Simulation summary

According to PET-MAD-S 1.6+D3(BJ) (machine-learned potential), C₂N₂S₄ in P2₁/c has a cell volume per atom of 21 Å^3/atom.
At the SOGGA level, SmIn₂O₄Cl in P4/mmm shows a cell volume per atom of 15 Å^3/atom.
At the HSEsol level, Ag₄Au₅Zn in P2/m shows a cell volume per atom of 17 Å^3/atom.
At the PBEsol level, CdHg4S5 in I-4 shows a cell volume per atom of 25 Å^3/atom.
At the PBEsol level, cobalt distannide in I4/mcm (ε_[100] = +2%, uniaxial) shows a cell volume per atom of 18 Å^3/atom. In experiments on unstrained CoSn2 (I4/mcm), the volume is 18.42 Å³/atom (diffraction).
At the rev-vdW-DF2 level, CaPbZn₂O₂S₂ in P3m1 shows a cell volume per atom of 18 Å^3/atom.
According to r2SCAN, CaSnTeO₆ in P312 (ε_[11̄00] = +2%, uniaxial) has a cell volume per atom of 14 Å^3/atom.
At the MACE-MPA-0+D3(BJ) (machine-learned potential) level, HgInTeI in P3m1 (under biaxial strain of -1.6% in the (0001) plane) shows a cell volume per atom of 36 Å^3/atom.
According to r²SCAN+rVV10, Ga₅N₄Sb in R3m (under biaxial strain of +0.5% in the (0001) plane) has a cell volume per atom of 15 Å^3/atom.
According to PET-OMAD-S+D3(BJ) (machine-learned potential), C₅H₇N₁₁O₆ in P1̄ (3 GPa) has a cell volume per atom of 8 Å^3/atom. Experiment gives C5H7N11O6 (P-1) at ambient pressure a volume of 9.97 Å³/atom (150 K, diffraction).
At the HSE06 level, Fe₃CuSi₄ in R3 (remark: doubtful) shows a cell volume per atom of 11 Å^3/atom.
According to rSCAN, CaTlO6I in P312 has a cell volume per atom of 14 Å^3/atom.
According to PBEsol, Nb5Ni2 in I4/mmm has a cell volume per atom of 16 Å^3/atom.
According to r2SCAN, Ta3Sn in Pm-3n (at 2 GPa) has a cell volume per atom of 18 Å^3/atom. In the lab, Ta3Sn (Pm-3n) at ambient pressure shows a volume of 18.36 Å³/atom (diffraction).
According to PET-MAD-S 1.6 (machine-learned potential), In₂GaAs₃ in C2/m (1 GPa) has a cell volume per atom of 22 Å^3/atom.
At the MACE-MPA-0 (machine-learned potential) level, Nb₂VCr₂N₅ in R3m shows a cell volume per atom of 9 Å^3/atom.